Calculated properties

We ran r2SCAN+rVV10 on the In1 Sc1 Te3 (010) surface (space group Cmc2₁, #36) and found that its surface energy is 0.13 J m⁻².
We ran DFT-r2SCAN on Ga2 Li6 Mg1 (space group R-3m, #166) and found that its volume per atom is 16.4 Å^3/atom.
When the antifluorite disodium selenide (111) surface is calculated with r2SCAN+rVV10, the ionization energy is 4.24 eV.
When the FeSi-type manganese silicide (111) surface is calculated with DFT-r2SCAN, the surface energy is 2.07 J m⁻².
We ran DFT-PBEsol on shandite-type Ni₃In₂Se₂ (compare: mixture) and found that its V_PBEsol is 16.58 Å^3/atom, its E_form at the PBEsol level is -0.352 eV/atom and its PBEsol max. site moment is 0.00 Bohr magnetons.
We ran r2SCAN+rVV10 on ordered InAs₀.₈₇₅P₀.₁₂₅ (space group F-43m, #216) and found that its calculated band-gap energy is 0.23 eV.
We ran DFT-r2SCAN on Ru3 W1 (space group P-6m2, #187) and found that its formation energy is 0.08 eV/atom.
When LaRu2Ge2 (space group I4/mmm) is calculated with DFT-r2SCAN, the modulus of rigidity is 66 GPa and the Young's modulus of elasticity is 168 GPa.
When CsYBeTe3 (space group Cmcm) is calculated with r2SCAN+rVV10, the crystallographic density Dx is 4.90 g/cm³, the energy relative to the most stable decomposition products is 24 meV atom⁻¹ and the E_coh is 4.00 eV/atom.
We ran AMSET (on r2SCAN's bands) on CaSb2Te4 (space group R-3m) and found that its μe in the photovoltaic cell is 259.3 cm²/Vs and its hole drift mobility in the PV cell is 116.3 cm²/Vs.
We ran DFT-r2SCAN on Cu1 Ga1 S1 Se1 (space group I2₁2₁2₁, #24) and found that its first-stage gravimetric selenium release capacity is 16.2 %.
When TaCo2Pd (space group R-3m) (double counting: fixed, kelvin: 600) is calculated with PBEsol+DMFT at 600 K with a fixed double counting, the share of the density of states projected onto magnetic ions at the poorer gap edge in dynamical mean-field theory (0 if there is no gap or a wide band sets it) is 0.00 %.
When S1 Se1 Zr1 (space group P3m1, #156) (carriers: electrons) is calculated with DFT-HSE06, the effective mass m* of electrons along the axis of smallest mass from the HSE06 hybrid functional is 0.50 m_0, the largest principal electron effective mass (HSE06) is 2.12 m_0, the assured electron density-of-states effective mass (HSE06) is 2.06 m_0, the Nv*K* (electrons, HSE06) is 5.4, the assured HSE06 conduction-band complexity factor is 5.4 and the smallest HSE06 direct gap between the first and second conduction bands near the band edge is 2.27 eV.
We ran the RPA on the bulk modulus (on r2SCAN's orbitals) on Ti3IrO (space group Cmcm) and found that its random phase approximation (RPA) bulk modulus B is 202 GPa.
We ran DD-RSH-CAM with spin-orbit coupling on La3 O6 Sc1 (space group R-3, #148) and found that its calculated band-gap energy is 6.89 eV.
When Cu4NiSe4 (space group I-42m) is calculated with DFT-r2SCAN, the bulk modulus B is 69 GPa.
We ran DFT-r2SCAN on Ga3 Ta5 (space group I4/mcm, #140) and found that its magnetic moment is 0.00 μB per atom.
We ran DFT-r2SCAN on the (001) surface of Y4ZnSe3 (space group I4/mmm) and found that its surface energy is 0.71 J m⁻².
We ran evGW0 on ScAl3N4 (space group Cm) and found that its calculated band-gap energy is 5.62 eV.
We ran DFT-r2SCAN on BiCuOSe (space group P4/nmm) and found that its magnetic moment is 0.00 μB per atom.
We ran r2SCAN+U on Mg1 O5 V2 (space group Cmcm, #63) and found that its calculated smallest valence-to-conduction band separation at the same k-point is 2.28 eV.
We ran DFT-r2SCAN on Co1 Ni1 Ti2 (space group Fm-3m, #225) and found that its magnetic moment is 0.06 μB per atom.
When MnC₄H₂N₈·6H₂O (space group P-1, #2) is calculated with r2SCAN+rVV10 (remark: the magnetic order is undecided), the largest atomic magnetic moment is 4.17 Bohr magnetons, the μ0M is 0.19 T and the energy advantage of parallel spin alignment over the best alternative arrangement is -1 meV per magnetic atom.
When the (110) surface of LiCdSb (space group F-43m) is calculated with DFT-r2SCAN, the surface energy is 0.43 J m⁻².
We ran DFT-r2SCAN on Be1 H4 K1 Li1 (space group P6₃, #173) and found that its bulk modulus B is 23 GPa.
When Bi3 Lu1 O6 (space group R-3, #148) is calculated with DFT-r2SCAN, the formation energy is -1.86 eV/atom.
When H6 Li1 Rb2 Ru1 (space group P-3m1, #164) is calculated with the RPA on a reaction (on r2SCAN's orbitals, with some energies from r2SCAN) (remark: from its rivals), the average energy to remove all H₂ in the random phase approximation is 0.96 eV per molecule.
When beta-diboron trioxide (space group Cmc2₁, #36) is calculated with DFT-r2SCAN, the ε_elec from r2SCAN is 2.89.
We ran AFQMC on the volume (with the RPA's size correction) on magnesium thioaluminate (space group I-4, #82) and found that its B0 (AFQMC) is 44 GPa, its volume from auxiliary-field quantum Monte Carlo is 21.81 Å^3/atom and its AFQMC volume correction is -1.5 %. Measurements on MgAl2S4 (Pnma) find a volume of 19.10 Å³/atom (diffraction).
We ran DFT-r2SCAN on Fe5Ni2 (space group R-3m) and found that its magnetic moment is 2.28 μB per atom.
We ran DFT-HSE06 on barium manganese arsenide (space group I4/mmm, #139) and found that its calculated band-gap energy is 1.05 eV. Experimentally, it has a band gap of 0.86 eV (single crystal, infrared transmission).
When Mn1 Rh1 (space group Pm-3m, #221) is calculated with DFT-r2SCAN, the crystallographic density Dx is 9.38 g/cm³, the energy relative to the most stable decomposition products is -91 meV atom⁻¹, the E_coh is 4.75 eV/atom and the N(EF) is 0.81 per eV per atom.